Computed values

SevenNet-l3i5 (machine-learned potential) gives B2 TiNi (remark: without LO-TO splitting) a highest phonon wavenumber at q = 0 (without LO–TO splitting) of 190 1/cm.
PBE+D4 gives KLiSe [P4/nmm] (-0.8% uniaxial deformation along [100]) (remark: without LO-TO splitting) a highest phonon wavenumber at q = 0 (without LO–TO splitting) of 372 1/cm.
MACE-MPA-0+D3(BJ) (machine-learned potential) gives Rb2Ag2SiGeO6 [C2] (remark: without LO-TO splitting) a highest phonon wavenumber at q = 0 (without LO–TO splitting) of 945 1/cm.
CHGNet 0.3.0 (machine-learned potential) predicts that alpha-Sn [Fd-3m] (remark: without LO-TO splitting) has a highest phonon wavenumber at q = 0 (without LO–TO splitting) of 137 1/cm. In experiments on Sn (diamond cubic (alpha-Sn), Fd-3m), the highest zone-centre phonon is 198 cm⁻¹ (film, 300 K, Raman spectroscopy).